formula, space group, case, functional, remark, VBM depth below vacuum [eV], measured
As2 Ge1 Te4, R-3m, "free-standing 2D crystal, 2 layers", DFT-LDA, -, 4.80, -
RaO, P63/mmc, "(11-20) surface, 11.6 Å film", GGA-PBEsol, -, 2.13, -
Cd4 S3 Te1 (11-20), R3m, 6.3 Å film, SG4, -, 5.51, -
Ba1 P1 Zn1 (100), C2/m, 11.4 Å film, r²SCAN, -, 3.10, -
monoclinic cesium tin chloride (001), -, 15.3 Å film, DFT-LDA, -, 6.13, "CsSnCl3 (Pm-3m): ionisation energy 6.44 eV (film, UPS aligned with DFT DOS)"
Rb1 Sb2 (110), C2/m, 4.0 Å film, HISS, "doubtful: the k-mesh, or the interpolation on it, may be too coarse", 3.54, -
zinc oxide (11-20), R3m, 9.7 Å film, r²SCAN, doubtful: the cell isn't fully relaxed, 6.15, ZnO (P63mc): ionisation energy 7.82 eV (photoemission threshold)
Hf1 La2 Mg1 O6 (11-20), R-3, 11.4 Å film, MS2, -, 5.89, -
Ag1 Sc1 Se2 (001), P2_12_12_1, 13.1 Å film, GGA-PBEsol, -, 5.74, -
titanium dichloride, Fmm2, "free-standing 2D crystal, 2 layers", MS1, -, 4.19, -
Mg2 Se1 Te1 (11-20), R-3m, 6.0 Å film, HSE, -, 4.91, -
Bi1 Ga1 Sb2 Te6, P1, "free-standing 2D crystal, 2 layers", DFT-LDA, -, 5.28, -